DFT results

ZnPtF6 [R-3] (-1% uniaxial strain along [11-20]) was studied in PBEsol, where its V/N equals 12.3 Å3/atom. When unstrained ZnPtF6 (R-3) is measured, the volume is 12.37 Å³/atom (diffraction).
Within CHGNet 0.3.0 (machine-learned potential), TiNbGe4 [No. 22] (-3% (001) biaxial strain) is found to have a V/N of 15.9 Å3/atom.
BiRuO3 [No. 161] was studied in MACE-MPA-0 (machine-learned potential), where its V/N equals 12.8 Å3/atom.
Within PET-OMat-S (machine-learned potential), Pb2SbBr [No. 156] (+1.5% (0001) biaxial strain) is found to have a V/N of 40.2 Å3/atom.
Within PBE, AgB4Ge [No. 47] is found to have a V/N of 10.6 Å3/atom.
Within EAM (force field), NiCu3 [No. 139] is found to have a V/N of 11.6 Å3/atom.
Within PBEsol, RuCo2Si6 [No. 71] is found to have a V/N of 13.2 Å3/atom.
rock-salt ScN [Fm-3m] (+1% biaxial strain in the (001) plane) was studied in SevenNet-l3i5 (machine-learned potential), where its V/N equals 11.6 Å3/atom. Experiment gives unstrained ScN (Fm-3m) a volume of 11.46 Å³/atom (diffraction).